Simulation summary

Ruddlesden-Popper Ba2ZrO4 (I4/mmm), -1.5% biaxial strain in the (001) plane
functional: DFT (PBEsol)
calculated direct gap E_g,dir: 3.282 eV

Au1 Ba1 Sb1 Sr1 (F4̄3m, No. 216)
functional: hybrid DFT (HSE06)
calculated direct gap E_g,dir: 1.364 eV
directional harmonic mean hole mass ⟨1/m_h*⟩⁻¹: 0.237 m_0
G_Hill: 20.09 GPa
isotropic Young's modulus in the Voigt–Reuss–Hill (VRH) scheme: 50.60 GPa
elastic stiffness coefficient c11: 74.22 GPa
elastic stiffness coefficient c12: 15.50 GPa

Cd1 S1 Se1 Sn1 (R3̄m, No. 166)
functional: hybrid DFT (HSE06)
calculated direct gap E_g,dir: 1.011 eV
directional harmonic mean hole mass ⟨1/m_h*⟩⁻¹: 0.416 m_0

Cs1 F1 H2 Sr1 (P4/mmm, No. 123), on the lattice of CsCaH2F
functional: SOGGA
calculated direct gap E_g,dir: 2.007 eV

Na2 S4 Sn1 Sr1 (I4̄2m, No. 121)
functional: GW (G0W0 from LDA)
calculated direct gap E_g,dir: 3.757 eV
measured: Na2 S4 Sn1 Sr1 (R3c): optical gap 3.12 eV (at an unstated temperature, from the absorption edge)

Al1 Ga2 N1 P2 (Cm, No. 8)
functional: hybrid DFT (HSE06)
calculated direct gap E_g,dir: 1.379 eV

Ag1 Br3 Sn1 (P1, No. 1)
functional: DFT (PBEsol)
calculated direct gap E_g,dir: 2.388 eV

Ag1 La1 Li2 P2 (P3̄m1, No. 164), +3% uniaxial strain along [0001]
functional: evGW0@r2SCAN
calculated direct gap E_g,dir: 0.687 eV

vacancy-ordered double perovskite Cs₂PtBr₆
functional: HSE06@PBE
calculated direct gap E_g,dir: 2.396 eV
measured: optical gap 1.88 eV (powder)

As1 Na3 (Pm3̄m, No. 221)
functional: DFT (LDA)
calculated direct gap E_g,dir: 0.439 eV

Ca1 Mg5 Se6 (C2/m, No. 12), at 2 GPa
functional: hybrid DFT (HSE06)
calculated direct gap E_g,dir: 3.505 eV

Be4CdZn3S8 (P3m1)
functional: PBEsol0
calculated direct gap E_g,dir: 3.875 eV